Computed values

According to SevenNet-l3i5 (machine-learned potential), AuPd9In2 (Cmmm) (at 6 GPa) has a volume of 15.9 Å³ per atom. At the PBE level, RuPt₂NiSi₂ (R3̄m) (on the lattice of CoPt2NiSi2) shows a density of states within about 0.2 eV of the Fermi level of 0.901 states/eV per atom. According to WC, InGa (Pm-3m) (remark: doubtful) has a mean Fermi velocity of 14.38 10⁵ m/s. According to PBE, WC-type NbN (P-6m2) has a density of 8.111 g/cm³, a mean distance to the nearest neighbour of 2.236 Å, a lattice constant a of 2.961 Å, a lattice constant c of 2.882 Å and a shortest distance from Nb to another atom of 2.236 Å. In the lab, NbN (P-6m2) shows a = 2.95 Å (WC type, Nb-rich limit of homogeneity range). In the lab, NbN (hexagonal) shows a density of 8.43 g/cm³. At the PBE+D3 level, MgSnZn2O4 (P-42m) (+1.6% uniaxial strain along [001]) (remark: doubtful: it includes the strain energy of another functional's geometry) shows an energy relative to the unstrained cell of 0.523 meV/atom. At the PBE+D3(BJ)-ATM level, MgZnAsF (P3m1) shows a hole mass (harmonic mean over directions) of 0.691 m_e. According to PBE, ilmenite-type cobalt titanate (-3% biaxial strain in the (10-10) plane) has a volume of 10.0 Å³ per atom. Experiment gives unstrained CoTiO3 (R-3) a volume of 10.27 Å³/atom (diffraction). At the PBE level, CaPbSn2O6 (Amm2) (at 8 GPa) shows a volume of 12.9 Å³ per atom. According to EAM (force field), Zr₂CoCu (Pm) (-1.5% uniaxial strain along [001]) (remark: doubtful: it relaxed to a cell whose proportions differ from the given one's by over 8%) has an energy relative to the unstrained cell of 0.809 meV/atom and a uniaxial stress, positive in tension of -0.974 GPa. At the PBE+D4 level, Na₂HOI (Pnma) (remark: doubtful: it includes the strain energy of another functional's geometry) shows a formation energy of -1.40 eV per atom. According to PBEsol, BaCaTi₂O₆ (I4̄2m) (remark: doubtful) has a hole mass (harmonic mean over directions) of 1.202 m_e. According to PBEsol, CuZn2ScS4 (I-42m) has an electron effective mass of 0.71 electron masses. According to r2SCAN+rVV10, ordered Ge₀.₂₅Si₀.₇₅C (Pmm2) (-2% biaxial strain in the (001) plane) has a longest distance from C to its first shell of neighbours of 1.672 Å and a strain normal to the (001) plane of -0.038 %. According to PET-OMat-S (machine-learned potential), Co₃ZnF₈ (P2/m) (+1.5% uniaxial strain along [010]) has an energy relative to the unstrained cell of 1.000 meV/atom and a uniaxial stress, positive in tension of 1.737 GPa. At the PBEsol level, rutile hafnium oxide shows a shear modulus (Hill average) of 101.9 GPa, a Young's modulus (Hill average) of 265.9 GPa, an elastic constant C11 of 276.8 GPa, an elastic constant C12 of 203.1 GPa and an elastic constant C13 of 158.3 GPa. Measurements on HfO2 (P21/c) find a shear modulus of 109.2 GPa (powder, sonic resonance at room temperature). Measurements on HfO2 (monoclinic, P21/c) find a Young's modulus of 240 GPa (298 K). At the PET-OMat-S (machine-learned potential) level, HfTiV₂O₈ (Cmm2) (+1% biaxial strain in the (010) plane) shows an energy relative to the unstrained cell of 3.639 meV/atom and a mean in-plane stress, positive in tension of 5.234 GPa.